Simulation summary

According to r2SCAN+rVV10//rev-vdW-DF2, the elementary step cyclo[CH(SiI2)CHCHCHCH]* ⟶ cyclo[CH(SiI)CHCHCHCH]* + I* on the Si-terminated (111) facet of TiSi2 in the C54 structure (remark: not checked against measurements) has an energy of reaction with all species adsorbed separately of -0.15 eV. At the rev-vdW-DF2 level, Mo(cyclo[CCHCHCHCHCH])(C6H6) adsorbed on Mo/N-terminated β-Mo2N(001) shows a nearest-neighbor distance from adsorbate Mo to surface Mo of 2.42 Å, a closest C(ads)–Mo(surf) contact of 2.22 Å, a longest Mo–C bond in the adsorbed species of 2.46 Å and a r_max(C–C), adsorbate-internal bonds of 1.51 Å. According to r2SCAN with semicore states, an O atom (bonded to 3 In at 2.06 to 2.19 Å) in amorphous In-Ga-Zn-O (In:Ga:Zn = 4:1:1) (sample 4, generated by quenching, no defect introduced) (remark: such values missed their lab check; a learned potential made the glass) has a ¹⁷O C_Q of 4.97 MHz. At the LAK with a full core hole on r2SCAN geometries level, an O atom (of a hydroxyl; neighbours Ga at 1.90 Å (which has 4 O), Ga at 2.03 Å (5 O); H at 0.978 Å; 0.98 Å from the defect) at interstitial H (charge +1; as a hydroxyl; nearest metals Ga at 2.3 Å, Ga at 2.4 Å, In at 2.6 Å, Ga at 3.0 Å and Ga at 3.0 Å) in melt-quenched amorphous InGaZnO4 (quench rate 3 K/ps) (1 eV line broadening, absolute energy scale set by the measured peak of ZnO) (remark: such values missed their lab check; a learned potential made the glass) shows an O K-edge absorption threshold (taken at a cross-section of 0.25 Mb) of 533.88 eV, an intensity-weighted mean energy of the O K-edge absorption (528–548 eV) of 539.67 eV, an E_peak (O K-edge XAS, peak 1 of 2) of 535.8 eV and an energy position of oxygen K-edge XANES peak 2 of 2 of 539.5 eV. According to r2SCAN-D4//ωB97X-D3(BJ), the H-loss channel forming TaH4⁻ in DEA to gaseous TaH5 (remark: not checked against measurements) has a thermochemical threshold at 0 K of 1.33 eV. At the harmonic transition-state theory on optB88-vdW//rev-vdW-DF2 level, the reaction SiHF3* → SiF3* + H* on Ni/Si-terminated NiSi(010) (axes b < a < c) (remark: the same calculation in rev-vdW-DF2 missed its lab check on barriers) shows a log10 kf(200 °C) in s⁻¹ of 13.0, a log10 kf(300 °C) in s⁻¹ of 13.0, a log10 kf(400 °C) in s⁻¹ of 13.0, a lg(k_rev/s⁻¹) at 300 °C, site-normalised, unit coverages of 6.7 and a log10 of the reaction probability per gas-surface collision at 300 °C of -0.2. According to HSE06 on r2SCAN geometries, a Zn atom (bonded to 4 O; 3.81 Å from the defect) at an O vacancy holding two H (charge 0; as two H on metals; the missing O was bonded to 3 Ga; nearest metals Ga at 1.6 Å, Ga at 2.2 Å, Ga at 3.1 Å, Zn at 3.2 Å and Ga at 3.3 Å) in amorphous gallium-zinc oxide (2:1 Ga:Zn) (remark: such values missed their lab check; a learned potential made the glass) has a C_Q (e²qQ/h) of ⁶⁷Zn of 22.1 MHz. According to transition-state theory on HSE06-D3(BJ)//r2SCAN+rVV10, the etch step (*Si)(*SiH)2SiH + NH3(g) → (*Si)(*SiH)SiH(NH2) + *SiH2 (NH3 breaking the Si-Si chain bond) on Si(110), with one H on each top Si atom (1.25 nm² cell) (remark: r2SCAN+rVV10 missed its lab check on barriers) has a log10(r/s⁻¹) for barrier crossing per vacant site from the gas at 1 Torr and 25 °C of -24.5, a log10(r/s⁻¹) for barrier crossing per vacant site from the gas at 1 Torr and 250 °C of -12.9, a log10(r/s⁻¹) for barrier crossing per vacant site from the gas at 1 Torr and 600 °C of -6.6 and a log₁₀ of the surface reaction rate constant k (s⁻¹) from the adsorbed state at 25 °C of -18.3. At the r2SCAN + defect scattering theory level, a substitutional molybdenum atom in Ag [Fm-3m] (remark: the functionals differ widely) shows a specific residual resistivity (dilute limit) of 6.04 μΩ cm per at.%. At the r2SCAN on r2SCAN+rVV10 geometries level, the reaction P=O + NH3 → P(NH2)-OH of one molecule with one P=O bond in PSG with a 1:8 P:Si atomic ratio (modeled as Si32P4O74) (at one 1.45 Å bond picked for a low transition state and for a low product, with the attacked P bonded to 4 O, and the double bond's O to 1 P) (remark: the same calculation in r2SCAN+rVV10 missed its lab check on reaction energies; the glass is a bond-switching model) shows an E(product) − E(empty glass) − E(free molecule) of 0.26 eV. At the r2SCAN level, a vacancy on the carbon sublattice paired with carbon-site boron in 4H-SiC [P63mc] (4H polytype, charge -1, on the C site with 4 Si at 1.89 Å, atom: B with 4 Si at 1.92 to 1.99 Å, part of the defect) shows a ground-state Bader charge of B of -2.39 e. According to r2SCAN, InGaZnO4 (R3m) with Si on 11.1% of the In sites (1.4×10²¹ cm⁻³) (crystal with Ga and Zn in separate layers, periodic array of neutral dopants, at the undoped r2SCAN lattice, no spin-orbit coupling) (remark: not checked against measurements) has a theoretical band gap Eg of the undoped host of 1.749 eV. According to PBEsol, Ir_5 cluster on the clean ZrN(100) surface (no reaction with the surface) (remark: the same calculation in r2SCAN+rVV10 missed its lab check; the flat form isn't level) has an energy of the heaped or upright form less the flat-lying form of -1.75 eV. According to r2SCAN+rVV10//rev-vdW-DF2, CrB-type HfAl has a formation energy of -0.46 eV/atom. As measured, it has a formation enthalpy of -79.79 kJ/mol (direct synthesis calorimetry). According to ωB97M-V//ωB97X-D3(BJ), removal of one neutral hydrogen atom from gaseous SnHCl3⁻ to leave SnCl3⁻ (remark: not checked against measurements) has an energy of dissociation at 0 K of 0.70 eV. According to HSE06, an O vacancy with added NH near the interface of amorphous Al2O3 on amorphous In3GaZn2O8 (0.4 Å from interface 1 on the amorphous In3GaZn2O8 side) (remark: one site in one model) has an integrated spin density in charge state +1 of 1 μB and a maximum on-site spin moment from Hirshfeld partitioning, on N, charge state +1 of 0.73 μB. According to r2SCAN+rVV10, Er-doped wurtzite GaN with Er on 41.7% of cation sites (stress-free, Ga28Er20N48 SQS supercell, one configuration, monodomain) (remark: not checked against measurements) has an elastic tensor component C11 of 226 GPa, an elastic tensor component C12 of 126 GPa, an elastic tensor component C13 of 121 GPa, an elastic tensor component C33 of 192 GPa and an elastic tensor component C44 of 61 GPa. At the r2SCAN+rVV10 level, a shorted KNbO3-based FeCAP (P4mm phase, (001) orientation) with Al(001) electrodes (16 cation planes thick, ending in NbO2 below and KO above, fcc Al strained to fit the film, abrupt single-domain model, polarized away from the top interface, planes counted from the interface that the polarization points away from) (remark: not checked against measurements; an electrode reconstructed) shows a PDOS of cation plane 1 at the Fermi level of 0.017 per eV per cation, a PDOS of cation plane 2 at the Fermi level of 0.021 per eV per cation, a PDOS of cation plane 3 at the Fermi level of 0.00026 per eV per cation, a PDOS of cation plane 4 at the Fermi level of 0.0062 per eV per cation, a PDOS of cation plane 5 at the Fermi level of 0.00021 per eV per cation and a PDOS of cation plane 6 at the Fermi level of 0.020 per eV per cation. At the r2SCAN-D4//ωB97X-D3(BJ) level, In⁻ formation via the gas-phase ion-pair process In(NH3) + e → In⁻ + NH3⁺ + e (remark: not checked against measurements; an atom's spin-orbit lowering may be too small) shows a thermochemical threshold at 0 K of 9.81 eV. According to ωB97M-V//r2SCAN+rVV10, the reaction C6H6N* + H2O → aniline + OH* at a full inhibitor layer of aniline (bound by aniline + OH* → C6H6N* + H2O; 2.3 per nm²) on hydroxylated monoclinic ZrO2 (-111) surface with a bridging OH density of 4.5 nm⁻² (1.33 nm² surface unit cell) (remark: r2SCAN+rVV10 missed its lab check on layers' densities and losses) has a barrier height measured from the adsorbed state of 0.34 eV, a transition-state energy referenced to the reactants at infinite separation of -0.63 eV, a reaction energy before product desorption, relative to the separated reactants of -1.19 eV, a reaction energy between isolated reactants and isolated products of 0.19 eV and an E_des of the gaseous product of 1.38 eV. According to rev-vdW-DF2//r2SCAN+rVV10, the ligand transfer F* + SiHCl(CH3)2 → H* + SiFCl(CH3)2, which hands H to the added Al atom (originally bonded to 5 F) on α-AlF3(01-12) decorated with a single added AlF3 unit (surface unit cell of 1.92 nm²) (remark: not checked against measurements) has a binding energy of the reactant on the surface before reaction (negative if bound) of -0.91 eV, a ΔE (separated reactants → separated products) of 0.23 eV, a final-state energy before desorption, relative to the separated reactants of -0.90 eV and a desorption energy of the volatile product of 1.13 eV. At the RPBE//rev-vdW-DF2 level, CH2CC(a) → CHCC(a) + H(a) on CoAl(110)-Al/Co (remark: not checked against measurements) shows an energy of reaction with all species adsorbed separately of 0.39 eV. At the HSE06-D3(BJ)//r2SCAN+rVV10 level, the reaction Mg* + F* + HI(g) → MgI* + HF(g) at a top Mg atom (originally bonded to 5 F) on (110) MgF2 (surface unit cell of 1.58 nm²) (remark: not checked against measurements) shows a ΔE_uptake of the ligand of 0.31 eV. At the PBEsol ΔSCF on HSE06 geometries level, an O atom (bonded to 3 Zr at 2.06 to 2.11 Å; 5.9 Å into the monoclinic ZrO2 from the interface) in a stack of monoclinic ZrO2(001)/amorphous SiO2 stack (remark: atoms' shifts narrowly missed their lab check; one small model of the interface) shows an O 1s CLS vs. the average BE in the m-ZrO2 interior of -0.20 eV, an initial-state part of the O 1s shift (relative to the mean line inside the monoclinic ZrO2) of -0.21 eV and a final-state (screening) part of the O 1s shift (relative to the mean line inside the monoclinic ZrO2) of 0.01 eV.